compound & space group & system & functional & atomic volume [Å³ per atom] & expt. \\
\hline
Mo₃Re₇ & P3m1, trigonal & pressurized to 7.5 GPa & PBEsol & 15 & - \\
Ta3Nb3C2S4 & P-3m1 & - & MACE-MPA-0 (machine-learned potential) & 15 & - \\
CdGa₂SnO₆ & P3̄m1, trigonal & (0001) in-plane biaxial strain of +1% & PBE+D3(BJ) & 12 & - \\
CsCl-type CoGa & - & (110) in-plane biaxial strain of +3% & PBE & 12 & unstrained CoGa (Pm-3m): volume = 11.98 Å³/atom (diffraction) \\
antifluorite K₂PtBr₆ & - & - & PBE & 33 & volume = 30.80 Å³/atom (diffraction) \\
CaCeFe₂O₆ & R32, rhombohedral & - & PBEsol & 11 & - \\
CdBe₄S₅ & R3m, rhombohedral & - & BLYP & 17 & - \\
TaW₂N₃ & Amm2, orthorhombic & (100) in-plane biaxial strain of +3% & PBEsol & 11 & - \\
NbWSi₄ & C2/m, monoclinic & +0.75% strain applied along the [010] axis & PET-OMAD-S (machine-learned potential) & 14 & - \\
cementite-type Co₃C & - & - & MACE-MPA-0 (machine-learned potential) & 9 & - \\
RhCu₂Al₆ & I4/mmm, tetragonal & pressurized to 3 GPa & MS2 & 16 & - \\
Cu4InBi & P-6m2 & at 12 GPa & r2SCAN & 15 & - \\